Simulation summary

KNa2SbS4(001) slab (I-42m, #121), slab thickness = 3.9 Å; HSE06@PBE; theoretical direct gap E_g,dir 3.621 eV
Ge2SiH, nanosheet, F substitution at the outermost H sites; DFT-HSE06; theoretical direct gap E_g,dir 1.399 eV
BiSbSTe2 (R3m, #160), nanosheet, layer count 2; PBE+D3(BJ); theoretical direct gap E_g,dir 0.581 eV
PbSnO2 (P21/m, #11), nanosheet, 1 ML; HSE06@PBE; theoretical direct gap E_g,dir 3.540 eV
InGaSe2 (R3m), sheet, 2 layers; DFT-PBEsol; theoretical direct gap E_g,dir 1.076 eV
CdSnAs2(11-20) slab (R-3m, #166), slab thickness = 4.0 Å; optB88-vdW; theoretical direct gap E_g,dir 1.450 eV [expt.: bulk CdSnAs2 (chalcopyrite, I-42d): band gap = 0.26 eV (0 K)]
Cd3Se2Te(11-20) slab (P3m1, #156), slab thickness = 9.0 Å; DFT-PBE; theoretical direct gap E_g,dir 1.294 eV
ordered HfS0.5Se1.5 (Pm, #6), nanosheet, layer count 2; rev-vdW-DF2; theoretical direct gap E_g,dir 0.557 eV [expt.: bulk HfS0.5Se1.5 (alloy, P-3m1): band gap = 1.35 eV (300 K, optical absorption edge)]
LiZnN, film with its surfaces parallel to the (110) planes, ≈10 Å thick, Li → In substitution at the outermost Li sites; DFT-PBEsol; theoretical direct gap E_g,dir 1.114 eV
beta-InSe, nanosheet, layer count 2; PBEsol+D3(BJ); theoretical direct gap E_g,dir 1.064 eV [expt.: InSe (P63/mmc): band gap = 1.34 eV (as the energy of the lowest free exciton, at 17 K, by optical absorption, on a single crystal)]
Ti2SnGeO8 (Immm, #71); DFT (LDA); theoretical direct gap E_g,dir 1.458 eV
WMoSTe3 (C2/m, #12), nanosheet, layer count 2; rVV10; theoretical direct gap E_g,dir 1.025 eV
cubic diamond (C), (111) surface plane, H-passivated thin film, t = 22.7 Å; DFT-PBEsol; theoretical direct gap E_g,dir 2.587 eV [expt.: bulk C (diamond, Fd-3m): smallest direct gap = 7.02 eV (single crystal, 295 K, reflectance)]
CaMg2Bi2(11-20) slab (P-3m1, #164), slab thickness = 7.1 Å; HSE06@PBE; theoretical direct gap E_g,dir 0.874 eV
PbCdSeTe(11-20) slab (R3m, #160), slab thickness = 8.7 Å; HSE06@PBE; theoretical direct gap E_g,dir 2.385 eV
SiGe (P-3m1), (11-20) surface, 9.9 Å film, hydrogen-capped; DFT-PBE; theoretical direct gap E_g,dir 1.296 eV
orthorhombic GeS (Pnma, #62), nanosheet, layer count 3; PBE0@PBE; theoretical direct gap E_g,dir 2.656 eV [expt.: bulk GeS (Pnma): smallest direct gap = 1.6 eV (single crystal, room-temperature absorption)]
SiS2, (110) film, about 14 Å thick, with O for the outermost S; DFT-HSE06; theoretical direct gap E_g,dir 4.338 eV
In3Se2S (Cm, #8), nanosheet, layer count 2; r2SCAN+D3(BJ); theoretical direct gap E_g,dir 1.615 eV
ordered Mg0.5Zn0.5O(11-20) slab (R-3m, #166), slab thickness = 4.6 Å; DFT-HSE06; theoretical direct gap E_g,dir 1.651 eV [expt.: Mg0.5Zn0.5O (alloy, P63mc): band gap = 4.5 eV (film)]
zinc-blende ZnS (F-43m, #216); DFT-PBE; theoretical direct gap E_g,dir 2.015 eV [expt.: band gap = 3.7 eV (zinc blende)]
GeSSe (P3m1, #156), nanosheet, 1 ML; HSE06+D3(BJ); theoretical direct gap E_g,dir 1.438 eV
ScAgS2 (R3m), (11-20) surface, 7.4 Å film; DFT-HSE06; theoretical direct gap E_g,dir 2.776 eV
GeC5 (P3m1, #156); HSE03; theoretical direct gap E_g,dir 3.507 eV
GaN, film with its surfaces parallel to the (10-10) planes, ≈8 Å thick, Ga → B substitution at the outermost Ga sites; PBE0@PBE; theoretical direct gap E_g,dir 4.029 eV
orthorhombic BaCl2(010) slab (Pnma, #62), slab thickness = 9.4 Å; HSE06@PBE; theoretical direct gap E_g,dir 6.282 eV
Ga3Al2P4As (R3m, #160); r2SCAN+D3(BJ)-ATM; theoretical direct gap E_g,dir 1.776 eV
Ga3P2As(010) slab (Imm2, #44), slab thickness = 11.7 Å; PBE+SOC; theoretical direct gap E_g,dir 1.536 eV
ordered Sb2Se1.5Te1.5 (Pm, #6), nanosheet, layer count 2; HSE06@PBE; theoretical direct gap E_g,dir 0.752 eV
SnSi3CGe3(010) slab (Cm, #8), slab thickness = 3.8 Å; DFT-PBE; theoretical direct gap E_g,dir 0.851 eV
β-Si3N4 (P63/m), (0001) surface, 7.3 Å film; rev-vdW-DF2; theoretical direct gap E_g,dir 1.903 eV [expt.: bulk Si3N4 (c (cubic), Fd-3m): band gap = 4.8 eV]
CuPt-ordered InGaSb2 (R3m), (11-20) surface, 6.7 Å film; DFT-PBE (remark: doubtful: the gap is so narrow that the bands may be crossed or inverted); theoretical direct gap E_g,dir 0.432 eV [expt.: bulk Ga0.5In0.5Sb (alloy, F-43m): band gap = 0.43 eV]